{"compound": "10^17.7 cm⁻³ Al-doped 4H-SiC from growth at 1800 °C and anion share 0", "method": "r2SCAN", "log₁₀(p/cm⁻³)": 17.24, "log10(compensating charge concentration [cm^-3])": 13.45, "log₁₀ of the solute saturation concentration in cm⁻³": 20.08, "thermodynamic supersaturation [eV]": -1.53}
{"compound": "CuPdO2", "space_group": "Pmmm", "method": "r²SCAN", "formation energy [eV per atom]": -0.66}
{"compound": "thallium strontium tantalum oxide TlSr2TaO6", "space_group": "R3", "method": "PBE", "theoretical lowest direct bandgap [eV]": 2.47}
{"compound": "Ra2FeNbO6", "space_group": "I4/mmm", "method": "r²SCAN", "formation energy [eV per atom]": -2.75}
{"compound": "ZrIrZn", "space_group": "Pnma", "method": "r²SCAN", "net magnetic moment μ [μ_B/atom]": 0.00}
{"compound": "barium bismuth oxide BaBi2O6", "space_group": "P-31m", "method": "r²SCAN", "formation energy [eV per atom]": -1.50}
{"compound": "HgAl2S4", "space_group": "Fd-3m", "method": "r²SCAN", "density [g cm⁻³]": 4.63, "E_hull (compound itself excluded from the hull) [meV/atom]": 19, "cohesive energy of the solid [eV per atom]": 3.75, "measured": "density 4.68 g/cm³ (spinel, metastable high-pressure phase, X-ray density)"}
{"compound": "intermetallic ThTl3", "space_group": "Pm-3m", "method": "r²SCAN", "formation energy [eV per atom]": -0.23}
{"compound": "titanium platinum silicide TiPtSi", "space_group": "Pnma", "method": "r²SCAN", "density [g cm⁻³]": 10.17, "E_hull (compound itself excluded from the hull) [meV/atom]": -128, "cohesive energy of the solid [eV per atom]": 6.08, "DOS at E_F [per eV per atom]": 0.14}
{"compound": "CsFe(CN)3", "space_group": "Fm-3m", "method": "r2SCAN+rVV10", "formation energy [eV per atom]": -0.19}
{"compound": "Os-covered Ru(0001) strained by +2% at a temperature of 275 °C and a pressure of 10000 Pa", "method": "PBE", "lowest exchange energy E_ex with the second layer [eV]": -0.28, "O + H reaction barrier [eV]": 1.61, "barrier height for OH + H [eV]": 0.89, "log₁₀ of the cleaning time t_clean in s": 2.06}
{"compound": "NiInAsO6", "space_group": "P312", "method": "r2SCAN+rVV10", "density [g cm⁻³]": 6.26, "E_hull (compound itself excluded from the hull) [meV/atom]": -34, "cohesive energy of the solid [eV per atom]": 4.53}
{"compound": "CuZn2ScS4", "space_group": "P3m1", "method": "r²SCAN", "density [g cm⁻³]": 4.05, "cohesive energy of the solid [eV per atom]": 4.06}
{"compound": "TaO(AsO4)", "space_group": "P2_12_12_1", "system": "(011) surface", "method": "r²SCAN", "γ_surf [J m-2]": 1.14}
{"compound": "gamma′-Ni3Al", "method": "PBE", "density [g cm⁻³]": 7.43, "E_hull (compound itself excluded from the hull) [meV/atom]": -48, "cohesive energy of the solid [eV per atom]": 4.86, "DOS at E_F [per eV per atom]": 0.81, "measured": "density 7.5 g/cm³, cohesive energy 4.62 eV per atom (L1_2)"}
{"compound": "B2 MnZn", "space_group": "Pm-3m", "method": "r²SCAN", "average volume per atom [Å³/atom]": 14.1, "measured": "volume 14.47 Å³/atom (diffraction)"}
{"compound": "intermetallic PdAl12", "space_group": "Cmmm", "method": "r²SCAN", "average volume per atom [Å³/atom]": 16.3}
{"compound": "intermetallic EuPb2Bi2", "space_group": "P-3m1", "method": "r2SCAN+rVV10", "average volume per atom [Å³/atom]": 36.4}
{"compound": "chlorine on the (111) surface of silicon", "method": "PBEsol", "remark": "counted from the hydrogen-terminated face", "induced surface stress Δσ_s [N/m]": -0.215}
{"compound": "Na2HgCl4", "space_group": "Pbam", "method": "HSE06", "theoretical E_gap [eV]": 3.60}
{"compound": "BN: monolayer hexagonal BN with 2 B and 2 O added, and 1 N removed, structure fc8a4b", "method": "r²SCAN", "E_rel (start = 0) [eV]": -3.80}
{"compound": "CeHfN2", "space_group": "R-3m", "method": "r²SCAN", "average volume per atom [Å³/atom]": 13.5}
{"compound": "barium tantalum vanadium oxide BaTa2V2O11", "space_group": "R-3m", "method": "r²SCAN", "formation energy [eV per atom]": -2.99}
{"compound": "alpha-MgCl2", "space_group": "R-3m", "method": "r2SCAN+rVV10", "density [g cm⁻³]": 2.38, "E_hull (compound itself excluded from the hull) [meV/atom]": -1063, "cohesive energy of the solid [eV per atom]": 3.71, "measured": "density 2320 kg/m³ (hexagonal, 298 K), cohesive energy 1032.4 kJ/mol (enthalpy of atomisation at 298 K)"}
{"compound": "sodium thallium copper oxide Na2TlCuO2", "space_group": "I4/mmm", "method": "r2SCAN+rVV10", "average volume per atom [Å³/atom]": 15.8}
{"compound": "Zn4P6N12Te", "space_group": "I-43m", "system": "ion: Cu, by: interstitial, directions: 1", "method": "r2SCAN (on a learned potential's structures, which DFT didn't relax again where its forces were small, with any size correction from that potential's own relaxations)", "Cu interstitial migration barrier [eV]": 1.38}
{"compound": "cubic RbMgCl3", "method": "r²SCAN", "density [g cm⁻³]": 2.86, "E_hull (compound itself excluded from the hull) [meV/atom]": 5, "cohesive energy of the solid [eV per atom]": 3.50, "measured": "RbMgCl3 (6H, P63/mmc): density 2.77 g/cm³ (single crystal)"}
{"compound": "MgCu2-type BaRh2", "method": "r²SCAN", "remark": "the magnetic order is undecided", "unsigned degree of spin polarisation at E_F [%]": 29}
{"compound": "PbAl12O19", "space_group": "P63/mmc", "method": "r²SCAN", "formation energy [eV per atom]": -3.17}
{"compound": "thallium calcium fluoride TlCaF3", "space_group": "Pm-3m", "method": "r²SCAN", "average volume per atom [Å³/atom]": 17.5}
{"compound": "scandium fluoride ScF3", "space_group": "Pnma", "method": "r2SCAN+rVV10", "formation energy [eV per atom]": -4.28, "measured": "ScF3 (Pm-3m): formation enthalpy -1629.2 kJ/mol (298 K)"}
{"compound": "WS2 doped to 10^20.6 cm⁻³ with tantalum, grown at 1000 °C in 10^−3.5 bar of hydrogen with the anion chemical potential a fraction 0.8 of the way from the anion-poor to the anion-rich limit, and subsequently annealed at 425 °C", "method": "HSE06 defect energies with mass action", "remark": "hydrogen from H2 or its compound with the anion, whichever gives it the lower chemical potential", "log₁₀(p/cm⁻³)": 20.60, "log₁₀ of the solute saturation concentration in cm⁻³": 20.68, "thermodynamic supersaturation [eV]": -0.0560}